When AlP (F-43m) is measured, the smallest direct gap is 3.62 eV (experimental value from Madelung's handbook). We ran r2SCAN meta-GGA on 2H-aluminum monophosphide and found that its theoretical direct band gap is 2.909 eV. We ran DFT (PBEsol) on wurtzite cadmium(II) selenide (remark: without LO-TO splitting) and found that its highest phonon wavenumber at q = 0 (without LO–TO splitting) is 184 cm⁻¹. When Ba1 Bi2 Mg2 (P-3m1) is calculated with r²SCAN+rVV10, the theoretical direct band gap is 1.024 eV. When C1 O4 Sn1 (Cc) is calculated with DFT (PBEsol), the formation energy per atom is -1.3 eV/atom. We ran PET-OMAD-S (machine-learned potential) on cubic Laves phase lanthanum dialuminide (remark: without LO-TO splitting) and found that its highest phonon wavenumber at q = 0 (without LO–TO splitting) is 306 cm⁻¹. Experiment gives TaS2 (Fmm2) a volume of 35.06 Å³/atom (diffraction). We ran DFT-LDA on TaS2 (R-3m) and found that its volume is 19 Å^3/atom. When ordered Hf₀.₈Zr₀.₂N (R-3m) is calculated with revTPSS (remark: doubtful: it includes the strain energy of another functional's geometry), the formation energy per atom is -1.9 eV/atom. In the lab, Pb1 S2 Sn1 (teallite, Pnma) shows a density of 6.36 g/cm³ (measured specific gravity). We ran DFT (PBEsol) on Pb1 S2 Sn1 (Pmm2) and found that its lattice constant a is 4.115 angstrom, its length of lattice vector b is 5.827 angstrom, its c-axis lattice parameter is 4.151 angstrom, its mass density is 6.506 g cm⁻³ and its average nearest-neighbor distance is 2.840 angstrom. When ordered Ga₀.₅Al₀.₅P (P-4m2) (+1.2% isotropic strain within the (110) plane) is calculated with DFT (PBEsol), the lattice constant a is 3.860 angstrom, the c-axis lattice parameter is 5.515 angstrom, the mass density is 3.207 g cm⁻³, the average nearest-neighbor distance is 2.371 angstrom, the min. Al–1NN distance is 2.373 angstrom and the longest Al bond length in the first coordination shell is 2.373 angstrom. We ran PET-OMat-S (machine-learned potential) on Al4 Ir2 Ni1 Pt1 (Pm) (remark: without LO-TO splitting) and found that its highest phonon wavenumber at q = 0 (without LO–TO splitting) is 380 cm⁻¹. When Ca1 Ge2 Hf1 Mg1 (Cmmm) (+1% isotropic strain within the (001) plane) is calculated with DFT (PBE), the electronic density of states near the Fermi level (within about 0.2 eV) is 0.305 states/eV per atom, the strain energy is 1.812 meV/atom and the ⟨σ_∥⟩ (tension positive) is 1.316 GPa. When TaWMo2Si8 (Cmm2) (at 3 GPa) is calculated with DFT (PBE), the electronic density of states near the Fermi level (within about 0.4 eV) is 0.236 states/eV per atom. When ordered Ge₀.₅Si₀.₅O₂ (Cm) (-1% isotropic strain within the (100) plane) is calculated with DFT (PBEsol), the theoretical VBM–CBM gap is 4.0 eV. In experiments on FePt (P4/mmm) at ambient pressure, a = 2.722, c = 3.7 Å (diffraction). In experiments on FePt (tetraferroplatinum, tetragonal, P4/mmm) at ambient pressure, the density is 15.16 g/cm³. We ran r2SCAN meta-GGA on L10 iron platinum (P4/mmm) (at 1.5 gigapascals) and found that its lattice constant a is 2.724 angstrom, its c-axis lattice parameter is 3.721 angstrom, its mass density is 15.09 g cm⁻³, its average nearest-neighbor distance is 2.678 angstrom and its mean Pt-site bond distance (CN = 12) is 2.693 angstrom. When B2 Sc1 Ta1 (Pmn2₁) (uniaxially strained by +0.75% along [010]) is calculated with AM05, the electronic density of states near the Fermi level (within about 0.2 eV) is 0.508 states/eV per atom. When MgCd2HgTe4 (Pm) (-0.75% uniaxial strain along [010]) is calculated with HSE06@PBE, the theoretical VBM–CBM gap is 1.4 eV. When Al1 In1 N7 Sc5 (Cm) (-0.8% isotropic strain within the (001) plane) is calculated with PET-OMat-S (machine-learned potential), the strain energy is 2.013 meV/atom and the ⟨σ_∥⟩ (tension positive) is -3.572 GPa. When BiSbS3 (Cm) is calculated with r²SCAN+D3(BJ), the theoretical direct band gap is 0.948 eV. When Ba3 N8 O6 P6 (P-3) is calculated with HSE06@PBE, the theoretical direct band gap is 6.068 eV. We ran DFT (PBEsol) on Mg1 O8 Rh4 (R3m) and found that its electronic density of states near the Fermi level (within about 0.4 eV) is 0.612 states/eV per atom. We ran r2SCAN meta-GGA on a 2D form of SbI₃ (antimony(III) iodide) (biaxial strain ε_∥ = -1.6%) and found that its theoretical VBM–CBM gap is 2.5 eV. In the lab, ZnSO4 (Pnma) at ambient pressure shows a volume of 11.48 Å³/atom (diffraction). We ran SevenNet-l3i5 (machine-learned potential) on ZnSO₄ (zinc(II) sulfate) (F-43m) (at 6 gigapascals) and found that its volume is 19 Å^3/atom. We ran HSEsol on a 2D form of Br1 Ge2 P1 (biaxial strain ε_∥ = -2%) and found that its electron affinity (EA) is 4.1 eV. When B2 TiAu (Pm-3m) is calculated with EAM (force field) (remark: without LO-TO splitting), the highest phonon wavenumber at q = 0 (without LO–TO splitting) is 183 cm⁻¹.